Simulation summary

Mg3Mn3CrO8 (space group C2/m) / DFT-r2SCAN / largest spin moment on one atom: 4.420 μB
Mn2TeSe (space group R-3m, rhombohedral) / DFT (LDA) / largest spin moment on one atom: 4.348 μB
Fe2TiO5 (space group Cmc2_1, orthorhombic), ε_[100] = +3%, uniaxial / LAK / largest spin moment on one atom: 4.140 μB
Eu2CoB10 (space group Pbam, orthorhombic) / PBE+U / largest spin moment on one atom: 6.610 μB
TlMnZrF7 (space group Cmcm) / PBE+U / largest spin moment on one atom: 4.690 μB
NaSc2FeO6 (space group R-3, rhombohedral), in the unit cell of NaLa2FeO6 / DFT-r2SCAN / largest spin moment on one atom: 2.591 μB
MnP-type FeP (space group Pnma, orthorhombic) / r²SCAN+rVV10 / largest spin moment on one atom: 1.216 μB; vs measured: ordered moment 0.37 μB (for Fe, 4.2 K, Fe II site)
Mg2MnZnO4 (space group P4mm, tetragonal) / DFT-HSE06 (remark: not the ground state) / largest spin moment on one atom: 4.197 μB
AgCrSe2 (space group R3m, rhombohedral), +1% biaxial strain parallel to (0001) / DFT (LDA) / largest spin moment on one atom: 3.227 μB / energy relative to the unstrained cell: 1.121 meV/atom / mean in-plane stress, positive in tension: 0.899 GPa; vs measured: AgCrSe2 (R3m): ordered moment 2.53 μB (for Cr, at 1.5 K, by neutron diffraction, on a powder)
MnBi2Se4 (space group C2/m, monoclinic) / DFT-HSE06 / largest spin moment on one atom: 4.446 μB; vs measured: ordered moment 3.45 μB (single crystal, for Mn, 4.2 K, single-crystal neutron diffraction)
MnZnCo4O8 (space group F-43m) / DFT-r2SCAN / largest spin moment on one atom: 4.330 μB
GdIr2P2 (space group P3221) / PBE+U / largest spin moment on one atom: 6.920 μB